DFT results

[BLYP] hexagonal zirconium monoxide in P-62m, +1.5% equibiaxial strain in (0001), other strain components zero: computed energy band gap = 0.00 eV
[AM05] Zn2Si2SbPAs2 in C2: computed energy band gap = 0.76 eV
[HSE12] wolframite-type GaTaO4 in P2/c: computed energy band gap = 5.63 eV [expt.: band gap = 4.61 eV (powder, diffuse reflectance)]
[PBE0-1/3] CuAlTe2 in P42/m: computed energy band gap = 3.75 eV [expt.: CuAlTe2 (chalcopyrite, I-42d): band gap = 2.06 eV (300 K)]